| crystal | space group | case | theory | volume [Å^3/atom] | measured |
|---|---|---|---|---|---|
| Ni2Cu3 | C2/m | -2% uniaxial strain along [100] | r2SCAN | 11 | - |
| In3AlN4 | C2/m | -1% uniaxial strain along [001] | PBEsol | 12 | - |
| CoAlF5 | Immm | - | PBEsol | 11 | - |
| orthorhombic ordered Sn0.5Si0.5O2 | C2221 | - | SevenNet-l3i5 (machine-learned potential) | 18 | - |
| tetragonal WAsO4 | I41/a | - | PBEsol | 11 | - |
| tetragonal MoO2Se | P4/mmm | - | PBE | 18 | - |
| rhombohedral RbLiNb2Se6 | R32 | - | PBE | 25 | - |
| trigonal ordered Cd0.5Zn0.5S | P3m1 | - | PBEsol | 22 | - |
| Fe2Pt3Ni3 | P-4m2 | - | vdW-DF-cx | 13 | - |
| CrP | P63/mmc | started as wurtzite | PBEsol | 15 | CrP (Pnma): volume = 12.47 Å³/atom (diffraction) |
| monoclinic Co3NiSi4 | P21 | +3% biaxial strain in the (100) plane | GFN1-xTB (tight binding) | 12 | - |
| hexagonal ordered Si0.5Ge0.5 | P-6m2 | +1.6% uniaxial strain along [11-20] | PBE | 22 | - |
| orthorhombic MnNi2Zn | Pmmm | - | PBE+rVV10L | 12 | - |
| WSeTe | Pm | +2% biaxial strain in the (001) plane | optB88-vdW | 25 | - |
| Pd5AuSn2 | Amm2 | - | PBEsol | 16 | - |
| orthorhombic Pt3Fe | Cmmm | +1.5% biaxial strain in the (001) plane | MEAM (force field) | 14 | unstrained Pt3Fe (Pm-3m): volume = 14.42 Å³/atom (diffraction) |
| monoclinic AgInPBr | P2/m | at 3 GPa | PET-OMAD-S (machine-learned potential) | 21 | - |
| orthorhombic InGaAlSb3 | Imm2 | +2% biaxial strain in the (100) plane | vdW-DF-cx | 32 | - |
| 4H-germanium | P63/mmc | - | PBEsol | 23 | Ge (Fd-3m): volume = 22.64 Å³/atom (298 K, diffraction) |
| MgZnO2 | P3m1 | P3m1 order with 25% unlike pairs | rigid-ion Morse (force field) | 12 | - |
| demicheleite-(Br) (BiSBr) | Pnma | +1.2% uniaxial strain along [001] | PET-OMAD-S+D3(BJ) (machine-learned potential) | 25 | unstrained BiSBr (Pnma): volume = 26.00 Å³/atom (diffraction) |
| Sc3GaO6 | R3 | at 8 GPa | PET-OMat-S (machine-learned potential) | 11 | - |
| cubic ordered Mg0.75Cd0.25O | Pm-3m | - | PBEsol | 11 | - |
| Ru2PtCoSi4 | Pm | - | MACE-MPA-0 (machine-learned potential) | 14 | - |